First-principles data

Zr₂AlC MAX phase by PET-OMat-S (machine-learned potential) => average volume per atom 17 Å³/atom
tetragonal CaMgF₄ (space group P4/mmm, no. 123), calcium-site scandium (Sc_Ca), on 1 of 4 sublattice sites by r2SCAN meta-GGA => lattice parameter a 3.625 Å, c 5.245 Å, average distance from the impurity site to the 8 nearest atoms 2.255 Å, lattice volume change on a per-atom basis -1.584 %
C11b Cr₂Al (space group I4/mmm, no. 139), aluminum-site tin (Sn_Al), on 1 of 9 sublattice sites by MACE-MPA-0 (machine-learned potential) => ΔE_sub 1.3 eV
tetragonal CaMoO₄ (space group I4₁/a, no. 88) by PET-OMat-S+D3(BJ) (machine-learned potential) => average volume per atom 13 Å³/atom [lab value: volume 12.99 Å³/atom (298 K, diffraction)]